DFT results

According to HSE06@PBE, BiO6Pb2Ta in Amm2 (+0.5% (001) biaxial strain) (remark: doubtful: the step to a band edge, which was taken from another method's bands, may not hold here) has a calculated band gap of 2.40 eV.
At the RPBE level, rock-salt InN in Fm-3m (+2.4% biaxial strain in the (001) plane) shows a calculated band gap of 0.00 eV. Experiment gives unstrained InN (wurtzite, P63mc) a band gap of 0.7 eV (298 K, approximate).
According to PBEsol, AsFMnZn in P3m1 (under 6 GPa pressure) has a calculated band gap of 0.00 eV.
At the GW (G0W0 from PBE) level, AsNa3Se4 in I-43m shows a calculated band gap of 1.66 eV.
At the PBEsol level, Si2Sn in I-4m2 (-2.25% (001) biaxial strain) (remark: doubtful: the gap is so narrow that the bands may be crossed or inverted) shows a calculated band gap of 0.13 eV.
According to GW (G0W0 from LDA), molybdenum sulfide selenide (MoSeS) in P-3m1 ((0001)-plane biaxial strain: +3.6%, cell clamped out of plane) (remark: doubtful: the step to a band edge, which was taken from another method's bands, may not hold here) has a calculated band gap of 0.94 eV. In the lab, MoSeS (Janus 1H monolayer, P3m1) shows an optical gap of 1.75 eV (monolayer, 77 K, photoluminescence).
At the LAK level, LaSiTi in I4_1md shows a calculated band gap of 0.00 eV.
At the HSE06@PBE level, trigonal Se in P3221 (+1% uniaxial strain along [0001]) shows a calculated band gap of 0.88 eV. Measurements on unstrained Se (hexagonal, P3121) find a band gap of 1.74 eV (300 K).
At the HSE06 level, YScO3 in P63/mmc (+1.6% uniaxial strain along [1-100]) shows a calculated band gap of 4.89 eV. In the lab, YScO3 (phase not stated) shows a band gap of 5.8 eV (film, co-sputtered on Ge).
At the r2SCAN level, Cd3S2Te in P3m1 shows a calculated band gap of 0.33 eV.
According to PBE, NbTi3Si2Ge2 in Pmmm (+0.75% uniaxial strain along [001]) has a calculated band gap of 0.00 eV.
At the HSE06 level, zinc-blende GaP in F-43m shows a calculated band gap of 2.29 eV. In the lab, it shows a band gap of 2.34 eV (zinc blende, 10 K).
At the PBEsol level, Cu3Al5 in Pm (+2% uniaxial strain along [100]) shows a calculated band gap of 0.00 eV.
According to PBE0@PBE, B2AsSb in R3m has a calculated band gap of 1.88 eV.
At the HSE06 level, AsIZn2 in R3m shows a calculated band gap of 1.18 eV.
At the r2SCAN level, rutile titanium dioxide in P4_2/mnm (-1% (001) biaxial strain) shows a calculated band gap of 2.22 eV. In experiments on unstrained TiO2 (rutile, P42/mnm), the band gap is 3.05 eV.
According to PBEsol0, TiSiO4 in P2 (+3% biaxial strain in the (010) plane) has a calculated band gap of 6.00 eV.
According to HSE06@PBE, Ca2I2MgN2Zn in Cmm2 has a calculated band gap of 1.71 eV.
At the HSE06 level, Ba3HfO9Ti2 in P4mm shows a calculated band gap of 3.28 eV.
According to HSE03, a sheet of BiScSeTe2 has a calculated band gap of 1.43 eV.
According to LDA, a 2D sheet of GeS4Sb2 (remark: doubtful: the gap is so narrow that the bands may be crossed or inverted) has a calculated band gap of 0.07 eV.
At the GW (G0W0 from PBE) level, cubic perovskite yttrium orthoaluminate (under 7.5 GPa pressure) shows a calculated band gap of 4.62 eV.
According to HSE06@PBE, ordered GaP0.25As0.75 in I-42m (-1.5% (001) biaxial strain) has a calculated band gap of 1.30 eV. In experiments on GaP0.25As0.75 (alloy, F-43m), the band gap is 1.72 eV (film, photoluminescence).
At the HSEsol level, LaPb2TaO6 in R3 shows a calculated band gap of 3.33 eV.